How well do first-principles methods describe C22H22O4 (P-1)?

### Volume
| source | value | notes |
|---|---|---|
| r2SCAN+rVV10 | 8.73 Å³/atom | calculated |
| measured | 9.62 Å³/atom | 296 K, diffraction |